Computed values

At the AM05 level, a Hf-for-Na substitution (next to 8 Na) in cubic Na5Li3 (space group Im-3m, No. 229) (1 in 20) shows a density of states within about 0.4 eV of the Fermi level of 0.585 states/eV per atom. According to r2SCAN, an As-for-Ge substitution in tetragonal YNi2GeP (space group I4mm, No. 107) (1 in 5) has a density of states within about 0.4 eV of the Fermi level of 0.453 states/eV per atom. According to PBEsol, orthorhombic PdAu (space group Pmma, No. 51) has a density of states within about 0.4 eV of the Fermi level of 0.927 states/eV per atom. According to HSE12s, a Ga-for-Si substitution (12-fold site) in trigonal Ti10Si7 (space group P-31m, No. 162) (1 in 14) has a density of states within about 0.4 eV of the Fermi level of 0.553 states/eV per atom. According to r2SCAN+D4, Ag2GaS3 (space group Cc) has a density of states within about 0.4 eV of the Fermi level of 0.506 states/eV per atom. According to LDA, trigonal Rh3NiAl6 (space group P3m1, No. 156) has a density of states within about 0.4 eV of the Fermi level of 0.467 states/eV per atom. At the PBEsol level, tetragonal SrCaNb2O6 (space group I-42m, No. 121) shows a density of states within about 0.4 eV of the Fermi level of 0.282 states/eV per atom. According to rev-vdW-DF2, a neutral Si-site vacancy (site 1 of 7) in orthorhombic Sn3Si7 (space group Imm2, No. 44) (30-atom cell) has a density of states within about 0.4 eV of the Fermi level of 0.205 states/eV per atom. At the HSE06 level, CuZn15 (space group P-6m2) (remark: doubtful) shows a density of states within about 0.4 eV of the Fermi level of 0.141 states/eV per atom. According to HISS, a Hf-for-Ta substitution (next to 2 Ta and 6 W) in orthorhombic Ta3W13 (space group Amm2, No. 38) (1 in 6) has a density of states within about 0.4 eV of the Fermi level of 0.284 states/eV per atom. At the HSE06 level, monoclinic HfTi3N4 (space group C2/m, No. 12) shows a density of states within about 0.4 eV of the Fermi level of 0.333 states/eV per atom. At the PBEsol level, tetragonal Ti3Nb2CN4 (space group I4mm, No. 107) shows a density of states within about 0.4 eV of the Fermi level of 0.392 states/eV per atom. At the LDA level, a neutral Si-site vacancy (next to 3 Mo, 5 Si and 2 Zr) in orthorhombic Zr2MoSi6 (space group C222, No. 21) (36-atom cell) shows a density of states within about 0.4 eV of the Fermi level of 0.373 states/eV per atom. According to r2SCAN, V substituting for W in WCr (space group Pm-3m) (6.25% V) has a density of states within about 0.4 eV of the Fermi level of 0.487 states/eV per atom. At the PBEsol level, a Sn-for-As substitution in hexagonal SrCuAs (space group P63/mmc, No. 194) (6.25% Sn) shows a density of states within about 0.4 eV of the Fermi level of 0.136 states/eV per atom. According to HSE06, a Sc-for-W substitution (next to 1 S) in monoclinic NbW3S4Te4 (space group Pm, No. 6) (1 in 6) has a density of states within about 0.4 eV of the Fermi level of 0.370 states/eV per atom. According to rVV10, monoclinic TiSnNbS6 (space group Cm, No. 8) has a density of states within about 0.4 eV of the Fermi level of 0.368 states/eV per atom. According to r2SCAN+D3(BJ)-ATM, a neutral O vacancy (4-fold site) in BaTi4O6 (space group P4/mmm) (33-atom cell) has a density of states within about 0.4 eV of the Fermi level of 0.510 states/eV per atom. At the LDA level, GeSi13C2 (space group Cm) shows a density of states within about 0.4 eV of the Fermi level of 0.118 states/eV per atom. At the PBEsol level, triclinic Hf19TiN8 (space group P1, No. 1) shows a density of states within about 0.4 eV of the Fermi level of 0.587 states/eV per atom. According to LDA, a S-for-Te substitution in tetragonal Cu2ZnAlTe4 (space group I-42m, No. 121) (1 in 16) has a density of states within about 0.4 eV of the Fermi level of 0.439 states/eV per atom. At the HSE06 level, a neutral Si-site vacancy (next to 3 Ge and 1 Sn) in triclinic Sn2SiGe2 (space group P1, No. 1) (30-atom cell) shows a density of states within about 0.4 eV of the Fermi level of 0.137 states/eV per atom. At the HSE06 level, a P-for-S substitution in monoclinic TaNb4Se2S2 (space group C2/m, No. 12) (1 in 6) shows a density of states within about 0.4 eV of the Fermi level of 0.373 states/eV per atom. According to r2SCAN, a P-for-Se substitution (6-fold site) in rhombohedral Ba3MgY3Se8 (space group R-3m, No. 166) (1 in 16) has a density of states within about 0.4 eV of the Fermi level of 0.165 states/eV per atom. According to BEEF-vdW, the neutral Ag self-interstitial in monoclinic Ag4GaSn (space group C2/m, No. 12) (24-atom cell) has a density of states within about 0.4 eV of the Fermi level of 0.282 states/eV per atom. At the r2SCAN level, Mg12RhIn3 (space group P4/mmm) shows a density of states within about 0.4 eV of the Fermi level of 0.407 states/eV per atom. According to LDA, tetragonal Mg2RhAu4 (space group I4/mmm, No. 139) has a density of states within about 0.4 eV of the Fermi level of 0.377 states/eV per atom. According to r2SCAN+rVV10+SOC, As substituting for P in Sr2Pd4PSb3 (space group P-4m2) (1 in 4) has a density of states within about 0.4 eV of the Fermi level of 0.461 states/eV per atom. According to r2SCAN, tetragonal Nb2Ge (space group I4/mcm, No. 140) has a density of states within about 0.4 eV of the Fermi level of 0.673 states/eV per atom. According to SCAN+rVV10, an Ag-for-Ni substitution (site 1 of 3) in hexagonal CrNi7 (space group P-6m2, No. 187) (1 in 21) has a density of states within about 0.4 eV of the Fermi level of 1.151 states/eV per atom, a spin polarisation near the Fermi level of -25.05 % and a largest spin moment on one atom of 2.746 μB. According to HSE06, a Cd-for-Pd substitution in orthorhombic SrPdIn (space group Pnma, No. 62) (1 in 8) has a density of states within about 0.4 eV of the Fermi level of 0.409 states/eV per atom. According to OFR2, orthorhombic CoPt3 (space group Pmmm, No. 47) has a density of states within about 0.4 eV of the Fermi level of 1.187 states/eV per atom, a spin polarisation near the Fermi level of -21.19 % and a largest spin moment on one atom of 2.040 μB. In experiments on CoPt3 (Pm-3m), the ordered moment is 1.64 μB (for Co, polarized neutron diffraction).